First-principles data

Measurements on SiS2 (Ibam) find a formation enthalpy of -250 kJ/mol (298 K, thermochemical tables). Within RPA@r²SCAN, CdI2-type silicon disulfide is found to have a ΔE_f of -0.79 eV/atom.
Within DFT-PBEsol, triclinic O12SSe4Ti (P-1) is found to have a ΔE_f of -1.09 eV/atom.
rhombohedral P3Sb (R3) was studied in LAK, where its ΔE_f equals 0.11 eV/atom.
Within optB88-vdW, tetragonal Ba7Bi3O2 (I4/mmm) (remark: doubtful: it includes the strain energy of another functional's geometry) is found to have a ΔE_f of -1.75 eV/atom.
Within r²SCAN+rVV10, monoclinic IOV (P2/c) is found to have a ΔE_f of -1.87 eV/atom.
Within DFT-PBEsol, tetragonal CuGa2PtSr (P4/nmm) is found to have a ΔE_f of -0.59 eV/atom.
OsP4 (C2221) was studied in WC (remark: doubtful: it includes the strain energy of another functional's geometry), where its ΔE_f equals -0.43 eV/atom.
monoclinic Li2Rb2S4Zr (C2) was studied in DFT-PBEsol, where its ΔE_f equals -1.28 eV/atom.
Rh2CoSi (I4/mmm) was studied in hybrid DFT (HSE06) (remark: doubtful: it includes the strain energy of another functional's geometry), where its ΔE_f equals -0.73 eV/atom.
tetragonal Ca3In2O5Se (P4/mmm) was studied in SevenNet-0 (machine-learned potential), where its ΔE_f equals -1.98 eV/atom.
Within DFT (r2SCAN), La6Zn4CdSi (Cmmm) is found to have a ΔE_f of -0.39 eV/atom.
Within hybrid DFT (HSE06), SrCuS2 (P4/mmm) (remark: doubtful: it includes the strain energy of another functional's geometry) is found to have a ΔE_f of -1.12 eV/atom.
Within PET-OMat-S (machine-learned potential), Pb4GeS2Se3 (R3m) is found to have a ΔE_f of -0.47 eV/atom.
NbMo2S3Se3 (P3m1) was studied in DFT (LDA) (remark: doubtful: it includes the strain energy of another functional's geometry), where its ΔE_f equals -0.94 eV/atom.
orthorhombic BaO4PbSn (Cmc21) was studied in hybrid DFT (HSE06), where its ΔE_f equals -1.86 eV/atom.
rhombohedral Cl6CsIn2La (R3) was studied in MACE-MPA-0 (machine-learned potential), where its ΔE_f equals -1.82 eV/atom.
triclinic C2H6N10S2 (P-1) was studied in HSE06+D3(BJ), where its ΔE_f equals 0.16 eV/atom.
When InAs (F-43m) is measured, the formation enthalpy is -58.6 kJ/mol (298 K). Within TPSS, wurtzite InAs (P63mc) (remark: doubtful: it includes the strain energy of another functional's geometry) is found to have a ΔE_f of -0.20 eV/atom.
In experiments on Sr2SiO4 (phase not stated), the formation enthalpy is -2304.5 kJ/mol (298 K). tetragonal strontium orthosilicate (I4/mmm) was studied in TM, where its ΔE_f equals -2.98 eV/atom.
Within RPA@r²SCAN, Na2NiCuAs2 (P-6m2) (remark: doubtful: it includes the strain energy of another functional's geometry) is found to have a ΔE_f of -0.25 eV/atom.
tetragonal CoCu4Ni3 (P-4m2) was studied in DFT (r2SCAN), where its ΔE_f equals 0.08 eV/atom.
Within PET-OMat-S (machine-learned potential), Cu2ZnSiSe4 (Pmn21) is found to have a ΔE_f of -0.40 eV/atom.
tetragonal Se5SnZn4 (I4/mmm) was studied in PET-OMat-S (machine-learned potential), where its ΔE_f equals -0.37 eV/atom.
AuNbN2 (R-3m) was studied in hybrid DFT (HSE06) (remark: doubtful), where its ΔE_f equals -0.35 eV/atom.